Pb$_{5}$Ge$_{3}$O$_{11}$ [P3] was studied in rev-vdW-DF2, where its elastic stiffness coefficient c$_{33}$ equals 88.9 GPa, its elastic stiffness coefficient c$_{44}$ equals 19.6 GPa and its elastic stiffness coefficient c$_{66}$ equals 20.8 GPa. Experimentally, Pb5Ge3O11 (P3) has a C33 of 94.2 GPa (298 K, ultrasonic), a C44 of 22.4 GPa (298 K, ultrasonic pulse superposition) and a C66 of 21.3 GPa (298 K, ultrasonic pulse superposition). cubic CrN was studied in vdW-DF2, where its compression modulus equals 217 GPa. Experiment gives it a bulk modulus of 257 GPa (powder, 300 K, synchrotron X-ray diffraction in a large-volume press). RuSe$_{2}$ [Pa-3] was studied in PBE+D3, where its computed smallest direct band-gap energy E$_{g}$,dir equals 0.60 eV. Within BLYP, C15 ZrFe2 [Fd-3m] is found to have a shear modulus (isotropic average) of 53.5 GPa, an aggregate Young's modulus of 142 GPa, an aggregate Poisson's ratio of 0.329, an elastic stiffness coefficient c$_{11}$ of 192 GPa, an elastic stiffness coefficient c$_{12}$ of 112 GPa and an elastic stiffness coefficient c$_{13}$ of 112 GPa. Experimentally, it has a shear modulus of 75.6 GPa (longitudinal and transverse sound velocities), a Young's modulus of 186 GPa (polycrystal, sound velocities) and a Poisson's ratio of 0.26 (polycrystal, derived from the sound-velocity E and G of Okada et al.). Within HSE06, HoRh [Pm-3m] is found to have an a of 3.382 Å. When HoRh (Pm-3m) is measured, a = 3.377 Å (CsCl type, 298 K). Within AM05, Ni3TeO6 [R3] is found to have a cell volume per atom of 10.2 Å³/atom. Experiment gives Ni3TeO6 (R3) a volume of 10.37 Å³/atom (292 K, diffraction). Within r2SCAN0, In$_{6}$S$_{7}$ [P2$_{1}$/m] is found to have a cell volume per atom of 23.2 Å³/atom. As measured, it has a volume of 22.86 Å³/atom (diffraction). K$_{2}$WO$_{4}$ [C2/m] was studied in rev-vdW-DF2, where its cell volume per atom equals 18.3 Å³/atom. When it is measured, the volume is 18.36 Å³/atom (diffraction). wurtzite GaN was studied in rev-vdW-DF2, where its cell volume per atom equals 11.6 Å³/atom. Experimentally, it has a volume of 11.52 Å³/atom (diffraction). Sb$_{2}$O$_{5}$ [C2/c] was studied in B3LYP, where its a equals 12.824 Å, its length of lattice vector b equals 4.859 Å, its unit-cell parameter c equals 5.484 Å and its ∠(a, c) equals 103.45 deg. In the lab, it shows a = 12.65, b = 4.78, c = 5.42 Å (powder, X-ray diffraction, on the paper's own axes). Th3Si2 [P4/mbm] was studied in RPBE, where its enthalpy of formation equals -0.65 eV/atom. Measurements on it find a formation enthalpy of -279.6 kJ/mol (298 K). Within revTPSS, inverse spinel CoGa$_{2}$O$_{4}$ [Imma] is found to have an a of 5.793 Å, a length of lattice vector b of 5.982 Å and a unit-cell parameter c of 8.410 Å.